At the r²SCAN+rVV10 level, PdSeCl (space group P-1) shows a formation energy of -0.5 eV per atom. According to r²SCAN+U, FeAsO4 (space group Pc) has a formation energy of -1.5 eV per atom. In experiments on FeAsO4 (P21/c), the formation enthalpy is -899 kJ/mol (298.15 K, calorimetry). According to PBE, Pr2Mo2Si4C (space group Cmmm) has a formation energy of -0.5 eV per atom. At the r2SCAN level, BaY3H5 (space group P4/nmm) shows a formation energy of -0.6 eV per atom. According to r²SCAN+rVV10, BaSi (space group Cmcm) has a formation energy of -0.6 eV per atom. Experiment gives it a formation enthalpy of -0.5193 eV/atom (powder, Knudsen effusion vapour pressures). At the r2SCAN level, KCN (space group C2/m) shows a formation energy of -0.3 eV per atom. When KCN (Fm-3m) is measured, the formation enthalpy is -113 kJ/mol (298 K). At the r2SCAN level, ReGaGe (space group I4mm) (non-spin-polarized) shows a formation energy of 0.0 eV per atom. At the r2SCAN level, PdIn3 (space group Cmcm) shows a formation energy of -0.3 eV per atom.